Computed values

Within PBE+D3(BJ), MoSnS2Se2 in Cm, monoclinic is found to have a heat of formation of -0.37 eV/atom.
Within PBE, Si2CSn in I-42d, tetragonal (remark: doubtful: it includes the strain energy of another functional's geometry) is found to have a heat of formation of 0.34 eV/atom.
Within PBE, scandium tantalum boride (ScTaB4) in Pmmm, orthorhombic (-1.5% biaxial strain in the (001) plane ({10-10} of the parent hexagonal lattice)) is found to have an average DOS within approximately ±0.4 eV of the Fermi level of 0.114 states/eV per atom.
Within LDA, molybdenum tetraboride in Immm, orthorhombic (remark: doubtful: it includes the strain energy of another functional's geometry) is found to have a heat of formation of -0.21 eV/atom.
chalcopyrite magnesium silicon diphosphide (110) in I-42d, tetragonal (16.2 Å thick) was studied in HSE06@PBE, where its calculated minimum direct band gap equals 1.907 eV. Measurements on bulk MgSiP2 (chalcopyrite, I-42d) find a band gap of 2.34 eV (UV-vis-NIR transmittance).
Within HSEsol, Rb2ClF in P4/mmm, tetragonal is found to have a calculated energy gap of 6.56 eV.
Within PBE, Cd substituting for Al (site 2 of 3) in GaAlN2 in Cm (1 in 9) (remark: doubtful: it includes the strain energy of another functional's geometry) is found to have an energy of substitution of 5.78 eV.
Within PBE, the (010) surface of zirconium titanium nitride (ZrTi2N3) in Immm, orthorhombic (6.6 Å thick) is found to have a surface formation energy of 1.26 J m-2.